PET-OMAD-S (machine-learned potential) predicts that trigonal Mo2Ru2CN3 in P3m1, #156 (remark: without LO-TO splitting) has a highest optical phonon frequency at Γ of 606 cm^-1.

vdW-DF-C09 predicts that trigonal Ag2CuSn in P3m1, #156 (under 5 GPa pressure) has a mean atomic volume of 17 A^3/atom.

DFT-HSE06 predicts that MgLa2O4 in I4/mmm (+2.4% uniaxial strain along [110]) has a calculated band gap E_g of 4.0 eV.

PET-MAD-S 1.6 (machine-learned potential) predicts that rhombohedral HfZr2V2N5 in R-3m, #166 has a Hill-averaged shear modulus G_H of 137.3 GPa, an aggregate Young's modulus Y (VRH) of 347.5 GPa, an elastic modulus C11 of 413.3 GPa, an elastic modulus C12 of 158.4 GPa, an elastic modulus C13 of 172.5 GPa and an elastic modulus C33 of 393.6 GPa.

Measurements on Li2MnO3 (C2/m) at ambient pressure find an ordered moment of 2.296 μB (single crystal, for Mn, 10 K, single-crystal neutron diffraction). LDA+U predicts that layered Li2MnO3 (under 12 GPa pressure) has a largest local spin magnetic moment μ_spin of 2.838 Bohr magnetons.

Measurements on Al (Fm-3m) find a C44 of 28.4 GPa (fcc, single crystal, 298 K). DFT-r2SCAN gives fcc Al an elastic modulus C44 of 49.36 GPa.

revPBE predicts that trigonal ordered AlAs0.5Sb0.5 in P3m1, #156 ((0001)-plane biaxial strain: -1%) has a calculated band gap E_g of 0.4 eV.

DFT-PBEsol predicts that trigonal ordered Mg0.5Cd0.5S in P3m1, #156 (uniaxially strained by -1% along [11-20]) (remark: without LO-TO splitting) has a highest optical phonon frequency at Γ of 331 cm^-1.